Simulation summary

At the r²SCAN level, Y₃CuO₆ [Ia-3] shows a formation energy from the elements of -2.91 eV per atom.

At the r²SCAN level, Os₃Ge₇ [Im-3m] shows a shear modulus of 30 GPa and an elastic modulus of 85 GPa.

According to r²SCAN, the (001) surface of scheelite-type LuVO4 [I41/a] has a γ_surf of 0.86 J/m².

According to HSE, distorted rutile molybdenum dioxide has a computed electronic band gap of 0.00 eV.

At the r²SCAN+U level, Co7O2(AsO6)(AsO4) [Imma] shows a maximum atomic magnetic moment μ_max of 2.59 μ_B, a volume magnetization μ0M of 0.00 T and a min(E_non-FM) − EFM of -26 meV per magnetic atom.

According to r²SCAN, SrMg₂Cd₉ [I4₁/amd] has a formation energy from the elements of -0.18 eV per atom.

According to RPBE, the (001) surface of Pd₅Ge [C2/m] has a γ_surf of 1.09 J/m².

According to r²SCAN, A15 triniobium aluminide (no spin) has a formation energy from the elements of -0.23 eV per atom. In experiments on Nb3Al (Pm-3n), the formation enthalpy is -77 kJ/mol (powder, 298 K, Knudsen effusion vapour pressure).

According to r²SCAN, Ta4GaSi [P4/mcc] has a computed electronic band gap of 0.00 eV.

At the r²SCAN+U level, Mg₂V₄O₉ [Cc] shows a shear modulus of 95 GPa and an elastic modulus of 246 GPa.

At the PBE0 level, Cs₈Cd₇In₈RuF₄₈ [Cm] shows an atomic volume of 18.6 Å³ per atom.

At the HSE level, Mg₂SnSiP₄ [I-4] shows a computed minimum vertical gap between the valence and conduction bands of 2.34 eV.